| formula | symmetry | case | functional | result | experiment |
|---|---|---|---|---|---|
| Ti2MoVSi4 (titanium molybdenum vanadium silicide) | Pmm2, no. 25 | - | WC | density of states within about 0.2 eV of the Fermi energy 0.597 states/eV per atom | - |
| B2 TiRu | Pm-3m | -2.4% biaxial strain in the (001) plane | PBE | density of states within about 0.2 eV of the Fermi energy 0.265 states/eV per atom; average electron speed at the Fermi level 7.107 10⁵ m/s; strain energy per atom 26.59 meV atom⁻¹; average in-plane stress (σ_xx + σ_yy)/2 (tensile > 0) -12.06 GPa | - |
| rocksalt titanium carbide | Fm-3m, no. 225 | - | LDA | density of states within about 0.2 eV of the Fermi energy 0.149 states/eV per atom; Hill shear modulus 197.0 GPa; Young's modulus E in the Hill approximation 480.3 GPa; C11 595.3 GPa; C12 129.9 GPa; C44 176.2 GPa | shear modulus 183 GPa (polycrystal, 298 K), Young's modulus 430 GPa (rocksalt), C11 524.5 GPa (single crystal, 298 K), C12 113 GPa, C44 175 GPa |
| Si2C3 | R3m, no. 160 | under an applied pressure of 3 GPa | rev-vdW-DF2 | density of states within about 0.2 eV of the Fermi energy 0.184 states/eV per atom | - |